Simulation summary

Compound  Space group  System  Functional  Result  observed
Li5NBr2  Immm  at 4 GPa  r2SCAN  a-axis lattice constant 3.802 angstrom; cell length b 5.771 angstrom; unit-cell edge length c 11.16 angstrom; calculated density 2.828 g/cm³; mean NN distance 2.043 angstrom; smallest first-neighbour distance of nitrogen 1.869 angstrom  Li5NBr2 (Immm): a = 6.024, b = 11.796, c = 3.907 Å (powder X-ray diffraction, on the paper's own axes)
LaPt2CuSi2  P-3m1  lattice fixed to that of LaPt2PdSi2  HISS  DOS within ~0.2 eV of E_F 0.370 states/eV per atom  -